With PBEsol, we obtain for Na2CO3 (P21/m) a V/N of 12.3 A^3/atom. Measurements on Na2CO3 (C2/m) find a volume of 11.39 Å³/atom (110 K, diffraction).

Calculations on CoPtNi3Al5 (I4mm) with PBEsol yield a V/N of 12.2 A^3/atom.

Calculations on In3Al2B2N7 (#107) (under 9 GPa pressure) with PBEsol yield a V/N of 9.6 A^3/atom.

With PBEsol, we obtain for Mn8Ga (#139) a V/N of 10.7 A^3/atom.

With SevenNet-0 (machine-learned potential), we obtain for MnAu5 (Pmmn) (+1.2% biaxial strain in the (100) plane) a V/N of 17.5 A^3/atom.

With MACE-MPA-0 (machine-learned potential), we obtain for Pb3CdS4 (#123) (ordered variant in P4/mmm) a V/N of 25.8 A^3/atom.

Calculations on Al3N2As (#119) with HSE06 yield a V/N of 13.6 A^3/atom.

With r2SCAN, we obtain for Nb6MoCo5 (#71) a V/N of 15.0 A^3/atom.

Calculations on SnGeS3 (#162) with rev-vdW-DF2 yield a V/N of 23.1 A^3/atom. In experiments on SnGeS3 (P21/c), the volume is 24.47 Å³/atom (diffraction).

With r2SCAN, we obtain for Ge3Sn4C3 (#160) (under 2.5 GPa pressure) a V/N of 18.6 A^3/atom.

With r2SCAN, we obtain for Mn5In (#65) (+2% axial strain in the [010] direction) (remark: doubtful: it relaxed to a cell whose proportions differ from the given one's by over 8%) a V/N of 16.2 A^3/atom.

With r2SCAN, we obtain for ilmenite-type ZnTiO3 (R-3) a V/N of 10.4 A^3/atom.